DFT results

| compound | space group | case | theory | remark | result | expt. |
|---|---|---|---|---|---|---|
| Rb2RuF6 | P-3m1 | - | vdW-DF-C09 | doubtful: it includes the strain energy of another functional's geometry | formation energy -2.56 eV per atom | - |
| C | Fd-3m | - | DFT-LDA | - | calculated smallest direct gap 5.644 eV | smallest direct gap = 7.3 eV (diamond) |
| orthorhombic SrVMn2O7 | Pmmn | - | PBE+U | - | largest spin moment on one atom 2.880 μB | - |
| tetragonal BaTiO3 | P4mm | +0.5% uniaxial strain along [001] | HSE | - | calculated smallest direct gap 3.831 eV | unstrained BaTiO3 (tetragonal, P4mm): smallest direct gap = 3.13 eV (single crystal, 298 K, from k^2 extrapolation, optical absorption edge) |
| monoclinic ScAlO3 (scandium aluminate) | C2/m | - | GGA-PBEsol | - | shear modulus (Hill average) 77.83 GPa; Young's modulus (Hill average) 201.5 GPa; Poisson's ratio (Hill average) 0.294; longitudinal speed of sound in a polycrystal 8.675 km/s; transverse speed of sound in a polycrystal 4.682 km/s | ScAlO3 (Pnma): longitudinal speed of sound = 9.25 km/s (polycrystal, bulk density 4.15 g/cm3); ScAlO3 (perovskite, Pnma): shear modulus = 140 GPa (isotropic aggregate value), transverse speed of sound = 5.72 km/s (isotropic aggregate) |
| rhombohedral RbLuF4 | R-3m | - | GGA-PBE | doubtful | lowest optical phonon at the zone centre (negative if imaginary) 54.87 cm⁻¹ | - |
| CuPt-ordered In2PAs | R3m | +1% uniaxial strain along [0001] | PBE+D3(BJ) | - | volume 27.4 Å³ per atom | - |
| GaP (gallium(III) phosphide) | - | on the lattice of GaAs | PBEsol+D3(BJ) | without LO-TO splitting | highest zone-center phonon 318 cm⁻¹ | unstrained GaP (zinc blende, F-43m): highest zone-centre phonon = 367 cm⁻¹ (Raman spectroscopy) |
| rhombohedral Al4NP2As | R3m | - | GFN1-xTB (tight binding) | without LO-TO splitting | highest zone-center phonon 497 cm⁻¹ | - |
| monoclinic NbVO5 | Cm | at 4 GPa | GGA-PBE | - | volume 13.2 Å³ per atom | - |
| hexagonal CeZn5 | P6/mmm | +1.2% biaxial strain in the (11-20) plane | GGA-PBEsol | - | volume 16.9 Å³ per atom | unstrained CeZn5 (P6/mmm): volume = 18.21 Å³/atom (diffraction) |
| cubic gallium(III) nitride | - | - | r2SCAN+D4 | - | hole mass (harmonic mean over directions) 0.383 m_e | GaN (wurtzite, P63mc): hole mass = 0.8 m_e |